First-principles data

crystal  symmetry  case  theory  remark  result  measured
BaTeF₆  C2/m  -  DFT-r2SCAN  -  mean atomic volume 25 Å3/atom  BaTeF6 (Fdd2): volume = 16.11 Å³/atom (diffraction)
SrPdS₂O  Cmcm  -  MACE-MPA-0 (machine-learned potential)  -  mean atomic volume 20 Å3/atom  -
thortveitite-type Sc₂Si₂O₇  -  at a pressure of 3 GPa  DFT-PBEsol  -  mean atomic volume 11 Å3/atom  Sc2Si2O7 (C2/m) at ambient pressure: volume = 11.47 Å³/atom (diffraction)
BaCaNH  P6₃mc  -  DFT-HSE06  -  computed band gap 2.7 eV  -
MgY₂Se₄  Aem2  -  DFT-r2SCAN  -  mean atomic volume 33 Å3/atom  -
Na4LiI5  R-3m  +1% biaxial strain in the (11-20) plane  DFT-HSE06  -  computed lowest direct bandgap 4.640 eV; strain energy 0.581 meV per atom; average in-plane stress (tensile positive) 0.287 GPa  -
Co₂Ga₂Ge  P3̄m1  biaxially strained by -2% in the (0001) plane  PET-OMat-S (machine-learned potential)  -  strain energy 10.19 meV per atom; average in-plane stress (tensile positive) -6.028 GPa  -
HgIn₄P₄S  R3m  -  EV93  -  orientationally averaged effective hole mass (harmonic average) 0.221 m_e  -
Au2CdZn  I4/mmm  -  DFT-PBEsol  -  mean atomic volume 17 Å3/atom  -
BaSrHg2Sb2  P-3m1  -  LAK  -  density of electronic states g(E) within roughly 0.2 eV on either side of the Fermi level 0.311 states/eV per atom  -
CrSn₂O₆  P4₂/mnm  -1.6% uniaxial strain parallel to [110]  DFT-PBEsol  -  mean atomic volume 11 Å3/atom  -
Au₄S₃  I4₁/amd  in the Cu₄S₃ lattice  DFT-HSE06  -  computed band gap 0.0 eV  -
PbBi₂HfO₆  R3  -  DFT-r2SCAN  doubtful: the cell is unstable against strain in DFT  C11 134.3 GPa; C12 131.0 GPa; C13 47.89 GPa; C33 72.00 GPa; C44 16.83 GPa  -
IrPd₇  Fm3̄m  -  DFT-PBEsol  -  Poisson's ratio νH in the Hill approximation 0.360; speed of sound (longitudinal, polycrystalline) 4.875 km s⁻¹; transverse wave speed cT in a polycrystalline solid 2.283 km s⁻¹; Debye temperature from elastic constants 314.2 K  -
C₁₄H₄S₁₂  P2₁  -  HSE06+D3  -  computed lowest direct bandgap 2.196 eV  -
UReB₃  P6₃/mmc  biaxially strained by +3.6% in the (0001) plane  LDA (VWN)  -  computed band gap 0.0 eV  -
Mn₁₃Co₂  C2/m  at a pressure of 2.5 GPa  DFT-PBEsol  doubtful  net magnetization 0.1 Bohr magnetons per atom  -
Au₃Cu₂  P3̄m1  -  DFT-HSE06  doubtful: it includes the strain energy of another functional's geometry  enthalpy of formation 0.1 eV/atom  -
Mg₈Si₃GeO₁₆  Pm  -  DFT-r2SCAN  -  length of lattice vector a 4.788 Å; lattice constant b 5.974 Å; lattice parameter c 10.19 Å; crystal density 3.458 g/cm³; average nearest-neighbour interatomic distance 1.775 Å; lattice angle β of the conventional cell 90.05 °  -
Ag₂Bi₂ZrO₄Se₂  I4/mmm  -  BEEF-vdW  -  50th-percentile optical transition energy 3.850 eV  -
Cs₂TiWN₄  I4̄  -  DFT-PBEsol  doubtful  orientationally averaged effective hole mass (harmonic average) 0.550 m_e  -
Sc₂Fe₃Ir  R3̄m  FM configuration  DFT (LDA)  -  mean atomic volume 14 Å3/atom  -
Ba₂CaMnO₆  Fm3̄m  -  LAK  -  density of electronic states g(E) within roughly 0.2 eV on either side of the Fermi level 1.297 states/eV per atom; spin polarization near EF 33.65 %; largest atomic spin magnetic moment 2.382 μB  -
Ni₄In₃Sn₂Sb  P3m1  biaxially strained by -3.6% in the (0001) plane  DFT-PBEsol  -  density of electronic states g(E) within roughly 0.2 eV on either side of the Fermi level 0.356 states/eV per atom; strain energy 23.13 meV per atom; average in-plane stress (tensile positive) -5.755 GPa  -